Compound & Space group & Functional & Remark & Result & measured \\
\hline
monoclinic Cu$_2$IO$_6$ & No. 12 & r2SCAN+rVV10 & the magnetic order is undecided & largest atomic moment 0.85 μB; magnetisation 0.33 T; size of the spin polarisation at Fermi level 100 %; lead of parallel spins over the best other order 5 meV per magnetic atom & - \\
monoclinic VCoO$_3$ & No. 9 & r2SCAN+U & - & largest atomic moment 2.53 μB; magnetisation 0.00 T; lead of parallel spins over the best other order -12 meV per magnetic atom & - \\
tetragonal AlCo$_4$Fe$_2$Ti & No. 123 & r2SCAN meta-GGA & - & largest atomic moment 3.07 μB; magnetisation 1.33 T; size of the spin polarisation at Fermi level 58 %; lead of parallel spins over the best other order 296 meV per magnetic atom & - \\
Cs3CoS3 & P63/m & r2SCAN meta-GGA & - & largest atomic moment 2.51 μB; magnetisation 0.00 T; lead of parallel spins over the best other order -2.1 meV per magnetic atom & - \\
monoclinic CoNiSr$_3$O$_5$ & No. 15 & r2SCAN+U & - & largest atomic moment 2.44 μB; magnetisation 0.00 T; lead of parallel spins over the best other order -2 meV per magnetic atom & - \\
Y2CrO4 & Immm & r2SCAN+U & - & largest atomic moment 2.93 μB; magnetisation 0.00 T; lead of parallel spins over the best other order -133 meV per magnetic atom & - \\
BaCuSi2O6 & Fmmm & r2SCAN meta-GGA & - & largest atomic moment 0.69 μB; magnetisation 0.00 T; lead of parallel spins over the best other order -4 meV per magnetic atom & - \\
Ruddlesden-Popper CoSr$_2$O$_4$ & - & r2SCAN+U & the magnetic order is undecided & largest atomic moment 2.51 μB; magnetisation 0.00 T; size of the spin polarisation at Fermi level 0.0 %; lead of parallel spins over the best other order -2 meV per magnetic atom & - \\
cubic Be$_4$CoLi & No. 216 & r2SCAN meta-GGA & - & largest atomic moment 1.41 μB; magnetisation 0.00 T; size of the spin polarisation at Fermi level 0.0 %; lead of parallel spins over the best other order 0.0 meV per magnetic atom & - \\
hexagonal Ni$_2$OCN$_2$ & No. 187 & r2SCAN+rVV10 & - & largest atomic moment 1.48 μB; magnetisation 0.00 T; lead of parallel spins over the best other order -155 meV per magnetic atom & - \\
rhombohedral Mn$_2$NaO$_4$ & No. 166 & r2SCAN meta-GGA & - & largest atomic moment 3.98 μB; magnetisation 0.31 T; size of the spin polarisation at Fermi level 14 %; lead of parallel spins over the best other order -46.7 meV per magnetic atom & - \\
orthorhombic CrRb$_2$Te$_2$ & No. 72 & r2SCAN meta-GGA & - & largest atomic moment 3.72 μB; magnetisation 0.23 T; size of the spin polarisation at Fermi level 100 %; lead of parallel spins over the best other order 8 meV per magnetic atom & - \\
triclinic Cr$_3$K$_4$O$_6$Br$_7$ & No. 2 & r2SCAN meta-GGA & - & largest atomic moment 2.37 μB; magnetisation 0.07 T; lead of parallel spins over the best other order 0.0 meV per magnetic atom & - \\
K2O3(ClO4) & Pmn21 & DFT (PBEsol) & the magnetic order is undecided & largest atomic moment 0.28 μB; magnetisation 0.00 T; lead of parallel spins over the best other order 0.0 meV per magnetic atom & - \\
tetragonal Rh$_2$CeP$_2$ & No. 129 & r2SCAN meta-GGA & - & largest atomic moment 0.75 μB; magnetisation 0.00 T; size of the spin polarisation at Fermi level 0.0 %; lead of parallel spins over the best other order -23 meV per magnetic atom & - \\
KMgMnSb2 & I-4m2 & r2SCAN meta-GGA & - & largest atomic moment 4.22 μB; magnetisation 0.32 T; size of the spin polarisation at Fermi level 100 %; lead of parallel spins over the best other order 57 meV per magnetic atom & - \\
Mn(OH)3 & P63 & r2SCAN+rVV10 & - & largest atomic moment 3.48 μB; magnetisation 0.91 T; size of the spin polarisation at Fermi level 100 %; lead of parallel spins over the best other order 37 meV per magnetic atom & - \\
Cs6Gd2I5Cl7 & P1 & DFT (PBE) & - & largest atomic moment 6.88 μB; magnetisation 0.16 T; lead of parallel spins over the best other order 0.0 meV per magnetic atom & - \\
rhombohedral Cr$_3$PbNa$_3$O$_8$ & No. 166 & r2SCAN+U & the magnetic order is undecided & largest atomic moment 2.50 μB; magnetisation 0.60 T; lead of parallel spins over the best other order 0.0 meV per magnetic atom & - \\
inverse Heusler CoFe$_2$Ge & - & r2SCAN meta-GGA & - & largest atomic moment 2.84 μB; magnetisation 1.49 T; size of the spin polarisation at Fermi level 40 %; lead of parallel spins over the best other order 100 meV per magnetic atom & saturation moment per atom = 1.25 μB (polycrystal, 5 K, SQUID magnetometry at 5 T) \\
triclinic FeMnOF$_3$ & No. 2 & r2SCAN+U & - & largest atomic moment 4.20 μB; magnetisation 0.00 T; lead of parallel spins over the best other order -91 meV per magnetic atom & - \\
rhombohedral KMnCl$_3$ (potassium manganese chloride) & No. 167 & r2SCAN+U & - & largest atomic moment 4.48 μB; magnetisation 0.00 T; lead of parallel spins over the best other order -35 meV per magnetic atom & KMnCl3 (α, Pnma): ordered moment = 4.6 μB (for Mn) \\
hexagonal strontium manganite & No. 194 & r2SCAN+U+rVV10 & - & largest atomic moment 2.49 μB; magnetisation 0.00 T; lead of parallel spins over the best other order -75 meV per magnetic atom & SrMnO3 (cubic perovskite, Pm-3m): ordered moment = 2.6 μB (for Mn) \\
cubic MnNaTe$_2$ & No. 227 & r2SCAN meta-GGA & - & largest atomic moment 4.22 μB; magnetisation 0.44 T; size of the spin polarisation at Fermi level 100 %; lead of parallel spins over the best other order 35 meV per magnetic atom & - \\
Magnéli phase tetravanadium heptoxide & - & r2SCAN+U & - & largest atomic moment 1.32 μB; magnetisation 0.63 T; lead of parallel spins over the best other order 19.7 meV per magnetic atom & - \\
SrEuHf2O6 & Cmmm & r2SCAN meta-GGA & the magnetic order is undecided & largest atomic moment 6.79 μB; magnetisation 0.00 T; lead of parallel spins over the best other order -1 meV per magnetic atom & - \\
NiAs-type vanadium monotelluride & No. 194 & r2SCAN meta-GGA & - & largest atomic moment 2.54 μB; magnetisation 0.00 T; lead of parallel spins over the best other order -151 meV per magnetic atom & - \\
cubic UAlBa$_2$O$_6$ & No. 225 & HSE06 hybrid DFT & - & largest atomic moment 0.87 μB; magnetisation 0.00 T; lead of parallel spins over the best other order 0.0 meV per magnetic atom & - \\
monoclinic VTa$_3$HfC$_5$ & No. 8 & r2SCAN meta-GGA & - & largest atomic moment 1.08 μB; magnetisation 0.00 T; size of the spin polarisation at Fermi level 0.0 %; lead of parallel spins over the best other order -34 meV per magnetic atom & - \\
cubic ReCrLaO$_6$ & No. 216 & r2SCAN meta-GGA & - & largest atomic moment 2.09 μB; magnetisation 0.21 T; size of the spin polarisation at Fermi level 100 %; lead of parallel spins over the best other order 189 meV per magnetic atom & - \\
orthorhombic Li$_3$FeN$_2$ (lithium iron nitride) & No. 72 & DFT (PBE) & - & largest atomic moment 2.33 μB; magnetisation 0.00 T; lead of parallel spins over the best other order -299 meV per magnetic atom & - \\
L12 trinickel aluminide & - & DFT (PBE) & - & largest atomic moment 0.28 μB; magnetisation 0.19 T; size of the spin polarisation at Fermi level 63 %; lead of parallel spins over the best other order 7 meV per magnetic atom & ordered moment = 0.075 μB (cubic Cu3Au type (L1_2), for Ni, magnetisation), saturation moment per atom = 0.0563 μB (magnetization measurement) \\